Simulation summary

At the DSH level, Sr2GeI6 (space group #166) (remark: doubtful: the k-mesh, or the interpolation on it, may be too coarse) shows a computed Eg (direct) of 4.289 eV.
At the GGA-PBEsol level, HfSnO4 (space group Cmmm) (-3% biaxial strain in the (001) plane) shows a computed Eg (direct) of 2.520 eV.
According to rev-vdW-DF2, ScGa2Al2N5 (space group #160) (+0.5% biaxial strain in the (0001) plane) has a computed Eg (direct) of 2.559 eV.
Experimentally, unstrained AgAlS2 (I-42d) has a band gap of 3.13 eV (single crystal, room-temperature gap). At the B1WC level, AgAlS2 (silver aluminium sulfide) (space group #156) (+1% biaxial strain in the (10-10) plane) shows a computed Eg (direct) of 2.749 eV.
At the HSE12 level, BaAgO2 (space group Cmmm) (remark: doubtful) shows a computed Eg (direct) of 0.855 eV.
According to GW (G0W0@r2SCAN), Mg2CdZnO4 (space group #115) (at 8 GPa) has a computed Eg (direct) of 3.440 eV.
At the HSE level, AuCu2VSe4 (space group P-42m) shows a computed Eg (direct) of 1.783 eV.
According to HSE, Ga4NP2As (space group #121) (+1.8% shear strain between [110] and [001]) has a computed Eg (direct) of 1.484 eV, a ΔE vs. the undeformed cell of 1.504 meV/atom and a stress in shear of 1.472 GPa.
At the HSE level, In3GaSeS3 (space group #6) (-2% biaxial strain in the (001) plane) shows a computed Eg (direct) of 2.557 eV, a ΔE vs. the undeformed cell of 2.776 meV/atom and a mean in-plane stress (negative in compression) of -0.897 GPa.
According to LC-ωPBE, K2NaLiZn2Se4 (space group #21) has a computed Eg (direct) of 7.303 eV.
According to r²SCAN, CsSrBiBr6 (space group #149) (-1.6% biaxial strain in the (11-20) plane) has a computed Eg (direct) of 4.024 eV.
At the HSE level, In5P4Sb (space group #8) (+2% uniaxial strain along [100]) shows a computed Eg (direct) of 0.611 eV, a ΔE vs. the undeformed cell of 3.383 meV/atom and a uniaxial stress σ (positive in tension) of 1.984 GPa.
At the r2SCANh level, MgHgPb2P4 (space group I-4) shows a computed Eg (direct) of 0.313 eV.
At the HSE level, B5PAs3Sb (space group #160) shows a computed Eg (direct) of 2.346 eV.
According to PBEsol+D3(BJ), CaSnP2O8 (space group #12) has a computed Eg (direct) of 3.831 eV.
According to optB86b-vdW+U, AgZn2GaSe4 (space group #121) (+1.2% uniaxial strain along [110]) has a computed Eg (direct) of 0.809 eV.
Measurements on MgO2 (Pa-3) find an optical gap of 4.41 eV (nanostructure, UV-Vis absorption). According to HSE, MgO2 (magnesium peroxide) (space group #63) has a computed Eg (direct) of 5.018 eV.
According to HSE, Ba2CaSb2 (space group #164) has a computed Eg (direct) of 1.032 eV.
According to HSE, Pb6S3SeTe2 (space group #12) (+5.4% shear strain between [010] and [100]) has a computed Eg (direct) of 0.837 eV, a ΔE vs. the undeformed cell of 13.12 meV/atom and a stress in shear of 2.633 GPa.
At the HSE level, Pb2CdSnSe4 (space group #160) (+1.6% uniaxial strain along [0001]) shows a computed Eg (direct) of 0.771 eV, a ΔE vs. the undeformed cell of 0.958 meV/atom and a uniaxial stress σ (positive in tension) of 0.692 GPa.
At the HSE level, Mg3CdO4 (space group #44) (on the lattice of Mg3ZnO4) shows a computed Eg (direct) of 3.969 eV.
According to DD-RSH-CAM, 2H-YCuO2 (space group P63/mmc) (+1.6% uniaxial strain along [0001], other dimensions held) has a computed Eg (direct) of 5.247 eV.
According to HSE, ZrMo2O8 (space group C2/c) (-2.4% uniaxial strain along [010]) has a computed Eg (direct) of 4.435 eV.
According to HISS, CuAgCdSiTe4 (space group #82) has a computed Eg (direct) of 1.495 eV.